DFT results

We ran BEEF-vdW on monoclinic Ti3Na2O7 (P2_1/m) (remark: without LO-TO splitting) and found that its highest zone-center phonon is 867 cm⁻¹.

When Nb5Si3 (I4/mcm) is measured, the formation enthalpy is -485.3 kJ/mol (298 K). When tetragonal Nb5Si3 (I4/mcm) is calculated with GGA-PBEsol, the formation energy is -0.74 eV per atom.

When clinopyroxene FeCaSi2O6 is calculated with AM05, the magnetic moment is 0.40 μB per atom.

Experiment gives Ga2Au (Fm-3m) a volume of 18.57 Å³/atom (diffraction). We ran PBE0 on fluorite-type Ga2Au and found that its volume is 19.1 Å³ per atom.

Measurements on Fe3O4 (Fd-3m) find a = 8.394 Å (magnetite, inverse spinel, Fe:O ratio 0.750). We ran revPBE on magnetite (Fe3O4) (Fd-3m) and found that its lattice constant a is 8.457 Å.

Experiment gives SnO (P4/nmm) a formation enthalpy of -285.8 kJ/mol (298 K). When α-SnO (P4/nmm) is calculated with HSE06, corrected for spin-orbit coupling, the formation energy is -1.20 eV per atom.

When tetragonal Ta5Ge3 (I4/mcm) is calculated with PET-OMATPES (a learned potential that was trained on r2SCAN), at its own relaxed structure and not DFT's, the formation energy is -0.41 eV per atom.

We ran BLYP on orthorhombic Cs4GeP4Se12 (Pca2_1) (remark: it relaxed far from the starting structure) and found that its formation energy is -0.58 eV per atom.

When InNaTe2 (I4/mcm) is measured, the volume is 31.53 Å³/atom (diffraction). We ran LAK on tetragonal InNaTe2 (I4/mcm) and found that its volume is 34.0 Å³ per atom.

In the lab, GaCl3 (C2/m) shows a formation enthalpy of -525 kJ/mol (298 K, thermochemical tables). When monoclinic GaCl3 (C2/m) is calculated with GGA-PBEsol, the formation energy is -1.15 eV per atom.

Measurements on VAgK2S4 (Fddd) find a volume of 26.18 Å³/atom (diffraction). We ran HSE06+D3 on orthorhombic VAgK2S4 (Fddd) and found that its volume is 24.1 Å³ per atom.

Experimentally, Mg2Si (Fm-3m) has a bulk modulus of 55 GPa. When Mg2Si (Fm-3m) is calculated with r2SCAN+D4, the bulk modulus is 60 GPa.

When monoclinic MoF5 (C2/m) is calculated with rev-vdW-DF2, the spin moment of Mo is 0.43 μB.

Measurements on BiI3 (R-3) find a smallest direct gap of 1.96 eV (single crystal, spectroscopic ellipsometry). When rhombohedral BiI3 is calculated with GGA-PBEsol, the calculated least direct gap is 2.41 eV.

When RbCl (Fm-3m) is measured, a = 6.581 Å (298 K). We ran rVV10 on rock salt RbCl (Fm-3m) and found that its lattice constant a is 6.549 Å.

When tetragonal PbLi2GeS4 (I-42m) is calculated with GGA-PBEsol, the formation energy is -0.83 eV per atom.

When wolframite-type WZnO4 is calculated with r²SCAN, the highest phonon at Γ with LO-TO splitting is 901 cm⁻¹.

Experimentally, Tl2Cu2SnS4 (Ibam) has a band gap of 1.4 eV (powder). We ran DD-r2SCANH on Tl2Cu2SnS4 (Ibam) (on the r2SCAN structure) (remark: without spin–orbit coupling, which may invert its bands) and found that its calculated band gap is 1.04 eV.

We ran G₀W₀@r2SCAN on RbInS2 (C2/c) (on the r2SCAN+rVV10 structure) and found that its calculated band gap is 3.95 eV.

As measured, TiCu2Rb2S4 (P42/mcm) has a volume of 22.95 Å³/atom (153 K, diffraction). We ran vdW-DF2 on tetragonal TiCu2Rb2S4 (P4_2/mcm) and found that its volume is 25.1 Å³ per atom.

We ran r2SCAN+rVV10 on CdI2-type TiCl2 (remark: in its own antiferromagnetic order) and found that its magnetic moment is 0.00 μB per atom.

As measured, Cd4As2I3 (Pa-3) has a volume of 30.46 Å³/atom (diffraction). When Cd4As2I3 (Pa-3) is calculated with SCAN, the volume is 31.2 Å³ per atom.

When hexagonal Ga3Nd3Ge2O10S3 (P-62c) is calculated with PBE0 (remark: 4f levels left out), the calculated band gap is 5.33 eV.

In the lab, CdYb2S4 (Fd-3m) shows an optical gap of 2.5 eV (spinel, approximate, optical absorption). When CdYb2S4 thiospinel is calculated with HSE06+D3, the calculated band gap is 2.09 eV.